Computed values

[r²SCAN] 2H-CuScO2: magnetic moment = 0.0 μB per atom
[Boltzmann equation in r²SCAN+U] Mn5O8 (space group C2/m, No. 12) (remark: without scattering by spins): κL,max/κL,min at room temperature from the r²SCAN+U phonon BTE = 1.72, smallest principal value of the lattice thermal conductivity tensor at room temperature from the Boltzmann transport equation with r²SCAN+U = 9.59 W/(m·K), isotropically averaged lattice contribution to the thermal conductivity at room temperature (DFT+U, r2SCAN functional) = 13.7 W/(m·K)
[r²SCAN] TaW7 (space group P4/mmm, No. 123): shear modulus = 147 GPa, Young's modulus (Y) = 381 GPa
[phonons alone in r²SCAN, at 300 K] LaPd2Ge2 (space group I4/mmm, No. 139): conduction-electron mean free path at room temperature calculated with r2SCAN plus any correction for spin-orbit interaction = 5.0 nm, phonon contribution to the electrical resistivity at room temperature at the r2SCAN level, with any spin-orbit coupling (SOC) correction included = 28.20 μΩ-cm
[HSE] monoclinic Tb2O3: κL along a at room temperature (HSE06, BTE) = 3.31 W/(m·K), lattice thermal conductivity κb at room temperature from HSE06 BTE calculations = 4.01 W/(m·K), component of the lattice thermal conductivity tensor along c at room temperature (DFT-HSE06, BTE) = 2.93 W/(m·K), thermal-conductivity-weighted median phonon mean free path at room temperature from HSE06 BTE calculations = 26.9 nm, average lattice thermal conductivity without isotope scattering at room temperature from the Boltzmann transport equation using HSE06 = 3.43 W/(m·K), 4ph share of the total scattering rate of heat-carrying phonons at room temperature (HSE06 phonon BTE) = 12.6 %
[r²SCAN+D4] P (space group P-3m1, No. 164): average volume per atom = 22 A^3/atom; vs measured: P (Cmce): volume = 19.03 Å³/atom (293 K, diffraction)
[r²SCAN] ordered Mg0.2Hg0.8Te (space group I-4m2, No. 119): magnetic moment = 0.0 μB per atom
[GGA-PBEsol] cementite-type Pd3P: minimum eigenvalue of the electron-phonon resistivity tensor ρe-ph at room temperature = 32.51 μΩ-cm, ρ_max/ρ_min over crystal directions = 1.17, phonon-limited electrical resistivity at 77 K from the Ziman formula = 6.97 μΩ-cm, temperature coefficient of the phonon-limited resistivity at room temperature = 0.354 % per K, Drude relaxation time at room temperature = 9.6 fs, ħω_p (PBEsol) = 3.78 eV